Formula & Space group & System & Theory & Remark & Result & experimental value \\
\hline
BaCsPtRa & P3m1 & - & r²SCAN+rVV10 & - & net magnetization 0.10 μB per atom & - \\
Hf2Au & I4/mmm & (103) surface & r²SCAN+rVV10 & - & surface energy σ 2.05 J m⁻² & - \\
Na$_2$Pd$_5$Sc$_4$ & I4/mmm & - & r²SCAN+rVV10 & - & formation enthalpy -0.70 eV atom⁻¹ & - \\
Si: the Si(001) surface with 3 N and 2 H added, structure cfb167 & - & - & our DFT code (PBEsol) & - & ΔE vs. initial structure -0.94 eV & - \\
potassium pentafluoroantimonate(III) & Cmcm & - & HSE06 & - & calculated minimum vertical gap between the valence and conduction bands 6.24 eV & - \\
PdCu4 & P213 & - & PBE & - & net magnetization 0.00 μB per atom & - \\
AlHO & I4/mmm & - & r2SCAN & - & V/N 9.3 Å^3/atom & - \\
Co$_2$CuGa$_4$ & R$\bar{3}$m & - & r2SCAN & - & formation enthalpy -0.12 eV atom⁻¹ & - \\
scandium aluminate & R3c & (11$\bar{2}$0) surface, against: InP & HSE06, with the vacuum from r²SCAN & - & IP_HSE06 8.04 eV; electron affinity (EA) from the HSE06 hybrid functional 1.39 eV & - \\
NbC on GaN with an interlayer of 12 aluminum nitride planes followed by two gallium nitride planes (strain +0.5%, indium in plane no. 5 of the channel) & - & - & PBEsol & planes in order from the GaN & two-dimensional carrier density n$_{2D}$ 22.9 10¹²/cm²; barrier height (mean) 1.99 eV; smallest out-of-plane buckling of a nitride atomic layer 0.56 Å; 2DEG depth z$_{2DEG}$ 9.47 Å; subband spacing 0.833 eV & - \\
H2N–Si(O)–S–Si–OH dimers at +0.5% strain & - & - & VASP (PBE, half hole) & - & N 1s binding energy shift 0.32 eV; Si 2p CLS (right atom) 1.38 eV & - \\
Br$_6$K$_3$Sc & P2$_1$/c & - & HSE06 & - & V/N 35.3 Å^3/atom & - \\
Cu4TiS4 & P-43m & - & HSE06 & - & calculated energy band gap 2.47 eV & - \\
Pb2Bi2O2S3 & C2/m & - & HSE06 & - & calculated minimum vertical gap between the valence and conduction bands 1.78 eV & - \\
Cs2ZrCl6 & Fm-3m & - & HSE06 & - & calculated minimum vertical gap between the valence and conduction bands 4.97 eV & Cs2ZrCl6 (Fm-3m): optical gap 4.77 eV (nanostructure, UV-visible absorption onset) \\
Ir$_2$LaSn$_2$ & P4/nmm & - & r2SCAN & - & ρ$_{calc}$ 11.53 g cm⁻³; decomposition energy ΔE$_d$ (compound minus competing phases) -24 meV/atom; cohesive energy 5.62 eV atom⁻¹; DOS at E$_F$ 0.53 per eV per atom & - \\
HfS$_3$Te$_3$Th$_2$ & P$\bar{6}$2m & - & r²SCAN+rVV10 & - & net magnetization 0.00 μB per atom & - \\
TlSbF8 & Cmmm & - & optB86b-vdW & - & V/N 14.8 Å^3/atom & - \\
CoCuGa$_6$La$_2$ & P4mm & - & r2SCAN & - & maximum local magnetic moment 1.34 Bohr magnetons; spontaneous magnetization 0.00 T; magnitude of the spin polarisation of the Fermi-level density of states 0.0 %; energy gain of the FM state over the most stable alternative spin configuration -13 meV per magnetic atom & - \\
four-coordinate vacancy with one Sc neighbor in the polar phase of HfO$_2$ at a relative chemical potential Δμ(O) of −2.6 eV & - & - & VASP (HSE06 single points, Freysoldt) & - & ionic relaxation energy for the first excess electron 1.29 eV; optical trap depth of the first electron 3.56 eV & - \\
BeGa$_5$Te$_6$ & Cm & - & r2SCAN & - & ρ$_{calc}$ 5.23 g cm⁻³; cohesive energy 3.01 eV atom⁻¹; DOS at E$_F$ 0.193 per eV per atom & - \\
BiHZr & P$\bar{6}$m2 & - & r²SCAN+rVV10 & - & net magnetization 0.00 μB per atom & - \\
AtGdS & Pmmn & - & r²SCAN+rVV10 & - & calculated energy band gap 2.37 eV & - \\
CuI grown in a hydrogen ambient (10^0 bar, 350 °C, anion share 0.4) with O at a doping level of 10^17 cm⁻³ & - & - & VASP (PBEsol with hybrid band edges) & hydrogen from H2 or its compound with the anion, whichever gives it the lower chemical potential & log10 p (cm^-3) 18.59; base-10 logarithm of the compensating charge per cubic centimeter 18.46; log10 of the solid solubility limit in atoms/cm³ 18.65; supersaturation expressed as a chemical potential difference -0.240 eV & - \\
4H-SiC, doped with 10^17.5 cm⁻³ Al, grown at 1500 °C with anion share 1 & - & - & our DFT code (r²SCAN) & - & log10 p (cm^-3) 17.09; acceptor depth 0.160 eV; supersaturation expressed as a chemical potential difference -1.48 eV & - \\
MnP-type PdGe & Pnma & - & r2SCAN & - & V/N 16.1 Å^3/atom & volume 15.75 Å³/atom (diffraction) \\
Ba5P3Cl & P63/mcm & - & HSE06 & - & calculated energy band gap 1.08 eV & - \\
ReRh & Pmma & (101) surface & r2SCAN & - & surface energy σ 3.45 J m⁻² & - \\
BaGaSnH & P3m1 & - & r²SCAN+rVV10 & - & ρ$_{calc}$ 5.70 g cm⁻³; decomposition energy ΔE$_d$ (compound minus competing phases) -16 meV/atom; cohesive energy 3.41 eV atom⁻¹ & - \\
3C-AlN (30 µm thick, doping 2e15 cm⁻³) & - & - & VASP (PBE) & - & V$_{BD}$ 6140 V; base-10 logarithm of the tunnel current density at breakdown -14.1 A/cm²; electric field for an electron ionisation coefficient of 10⁴ cm⁻¹ 24.6 MV/cm; hole ionization threshold 3.97 eV & - \\
Ge(111) surface with 2/3 ML of P and 1/3 ML of Cl at a strain of +2.5% & - & - & our DFT code (LDA) & - & energy of grafting 0.448 eV per site; ionization potential 5.89 eV; χ 5.89 eV & - \\
+2% strained F-Si(O)-CH$_2$-Si-F surface dimer & - & - & r²SCAN ΔSCF with a full core hole & - & Si 2p CLS (right atom) 1.27 eV & - \\